When I$_2$O$_5$Sc$_2$Sr$_3$ [I4/mmm] is calculated with r2SCAN+rVV10, the shear modulus is 31 GPa and the Young's modulus (Y) is 77 GPa.
When Ga$_3$Mn$_5$Pd [P-1] is calculated with r2SCAN (remark: the magnetic order is undecided), the net magnetization is 0.1 μB/atom.
When Sr2ScOsO6 [P21/m] is calculated with r2SCAN, the formation energy from the elements is -2.8 eV/atom.
We ran r2SCAN on Ga$_2$Ir$_4$Na [P4$_2$/mnm] and found that its largest atomic magnetic moment is 0.36 Bohr magnetons, its magnetization is 0.16 T, its abs((N_↑ − N_↓)/(N_↑ + N_↓)) at E$_F$ is 28 % and its magnetic energy difference ΔE = E$_{other}$ − E$_{FM}$ (lowest-energy other order) is 10 meV per magnetic atom.
When K7As3 [R3m] is calculated with HSE06, the mean atomic volume is 35 A^3/atom.
We ran r2SCAN+rVV10 on CdKP [P6$_3$/mmc] and found that its net magnetization is 0.0 μB/atom.
When AsLiNa$_2$ [Cmcm] is calculated with r2SCAN+rVV10, the mean atomic volume is 22 A^3/atom.
We ran r2SCAN on IrMg$_2$ [I4/mmm] and found that its calculated band gap is 0.0 eV.
When Cs$_7$F$_{48}$P$_8$Rb [R-3] is calculated with r2SCAN0, the ρ$_{calc}$ is 3.44 g cm⁻³ and the E$_{compound}$ − E$_{competing}$ phases is -1 meV atom⁻¹.
We ran r2SCAN on NRe$_3$W [P6$_3$mc] and found that its formation energy from the elements is -0.1 eV/atom.
We ran HSE06 on indium trifluoride (InF$_3$) [R-3c] and found that its calculated band gap is 6.3 eV. In the lab, it shows a band gap of 8.2 eV.
We ran r2SCAN+rVV10 on rubidium hexachlorostannate(IV) (Rb$_2$SnCl$_6$) [Fm-3m] and found that its mean atomic volume is 28 A^3/atom. When Rb2SnCl6 (Fm-3m) is measured, the volume is 28.94 Å³/atom (diffraction).